CaHe2HfF6 (Fm-3m) was studied in DFT (PBEsol) (remark: doubtful), where its hole effective mass (harmonic mean over directions) equals 4.564 m₀.
Ag2ZnGeTe4 (I-42m, #121) was studied in rSCAN, where its density of states N(E) averaged over approximately EF ± 0.2 eV equals 0.062 states/eV per atom.
Within DD-RSH-CAM, MoN2 (P63/mmc, #194) (uniaxial strain ε = +2.4% along [11-20]) is found to have a calculated bandgap energy of 1.30 eV.
Within OFR2, Nb2Co3Al (Cmmm, #65) is found to have a calculated bandgap energy of 0.00 eV.
Within DFT (PBEsol), Cd5STe4 (R3m) (-1.6% uniaxial strain along [1-100]) (remark: without LO-TO splitting) is found to have a highest optical phonon frequency at Γ of 266 cm^-1.
Within DFT (r2SCAN), Li2CdSiSe2STe (Cm, #8) (biaxial ε∥ = +1.6%, (001) plane) is found to have a calculated direct band gap of 2.160 eV.
Within DFT (PBEsol), BaSrMgMoO6 (F-43m, #216) is found to have a calculated bandgap energy of 2.13 eV.
HfZnGa2 (P4/mmm) was studied in DFT (r2SCAN), where its calculated density equals 9.841 g/cm3, its average nearest-neighbor distance equals 2.830 Å, its a-axis length equals 4.040 Å, its c-axis length equals 3.963 Å and its mean Hf-site bond distance (CN = 12) equals 2.839 Å.
CsRbIn2Br6 (Cm, #8) was studied in DFT (r2SCAN), where its frequency of the highest optical mode at Γ in the computed cell equals 230.4 cm^-1 and its mixing energy relative to CsInBr3 and RbInBr3 in the Imm2 structure equals 0.833 meV per atom.
When unstrained Ag3In (Pm-3m) is measured, the volume is 17.79 Å³/atom (diffraction). Within DFT (PBEsol), α′-Ag3In (uniaxial strain ε = -0.5% along [111]) (remark: doubtful: the k-mesh, or the interpolation on it, may be too coarse) is found to have a V/N of 17.7 Å³ per atom.
In the lab, SrPtGe3 (I4mm) shows a = 4.486, c = 10.136 Å (BaNiSn3 type, powder, X-ray Rietveld refinement). SrPtGe3 (I4mm, #107) was studied in DFT (r2SCAN), where its a-axis length equals 4.511 Å, its c-axis length equals 10.12 Å, its calculated density equals 8.074 g/cm3 and its average nearest-neighbor distance equals 2.665 Å.
CsTlSe (C2/m) was studied in DFT (PBEsol), where its incompressibility equals 16 GPa.